cubic potassium hexabromorhenate(IV), biaxially strained by +2% in the (111) plane, cell otherwise fixed / HSE06@PBE (remark: not the ground state) / theoretical band gap 2.6 eV
WMoO₆ [P4mm, #99], 4.5 GPa / PBE0@PBE / theoretical band gap 2.4 eV
BAl₆PAs₆ [Imm2, #44] / r2SCAN / theoretical band gap 1.2 eV
LaScO3 [P3m1] / r2SCAN / theoretical band gap 4.0 eV [experiment: LaScO3 (Pnma): band gap = 6.0 eV (onset of optical conductivity)]
rocksalt scandium monobismuthide [Fm3̄m, #225], uniaxial strain ∥ [111]: +1% / r2SCAN / theoretical band gap 0.0 eV
1T-SnSe2 [P-3m1], -2% uniaxial strain along [1-100] / PBE+D3 / theoretical band gap 0.5 eV [experiment: unstrained SnSe2 (P-3m1): band gap = 1.0 eV]
SnGeTe2, sheet / HSE06@PBE / theoretical band gap 1.1 eV
HfTiNO [R3m, #160] / PBEsol / theoretical band gap 0.0 eV
Ca₂HgSb [Fm3̄m, #225] / PBEsol / theoretical band gap 0.0 eV
B1 lead(II) telluride / HSE06 / theoretical band gap 1.2 eV [experiment: band gap = 0.31 eV (direct)]
Ir₁₁Ni [P6̄m2, #187], uniaxial strain ∥ [11̄00]: +2.4% / r2SCAN+SOC / theoretical band gap 0.0 eV
Sr₂ZrPbO₆ [Amm2, #38] / PBE0 / theoretical band gap 2.7 eV
4H-carborundum, uniaxial strain ∥ [11̄00]: +1.6% / PBEsol / theoretical band gap 2.0 eV [experiment: unstrained SiC (4H, P63mc): band gap = 3.2 eV (300 K)]
ZrTi₂N₃ [I4/mmm, #139], uniaxial strain ∥ [100]: -4.5% / PBEsol / theoretical band gap 0.0 eV
SrCa₂F₆ [P3̄m1, #164], biaxially strained by -3.6% in the (0001) plane, cell otherwise fixed / HSE06@PBE / theoretical band gap 9.7 eV
Li₄CoCuIn₂ [R3m, #160] / PBEsol / theoretical band gap 0.0 eV
HfTi₃AlN₃ [P6̄m2, #187], uniaxial strain ∥ [112̄0]: +2% / PBEsol / theoretical band gap 0.0 eV
4H-ZnS [P63mc], +1.6% biaxial strain in the (0001) plane / HSE03 / theoretical band gap 3.1 eV [experiment: unstrained ZnS (4H, P63mc): band gap = 3.85 eV]
Ge₂NI [Pmn2₁, #31] / HSE06@PBE / theoretical band gap 1.2 eV
Li₂PtO₂ [Immm, #71], in the Li₂NiO₂ lattice / HSE06 / theoretical band gap 2.3 eV
VNbCB [R3m, #160], [0001] axis strained by +3%, remaining dimensions unchanged / PW91 / theoretical band gap 0.0 eV
LaBiGa₂O₆ [P3̄m1, #164] / r2SCAN / theoretical band gap 2.6 eV
HfSi₃C₃Sn [Cm, #8] / rSCAN / theoretical band gap 0.0 eV
InAlPSb [P4̄m2, #115], in the InAlAsSb lattice / PBEsol (remark: doubtful: the gap is so narrow that the bands may be crossed or inverted) / theoretical band gap 0.0 eV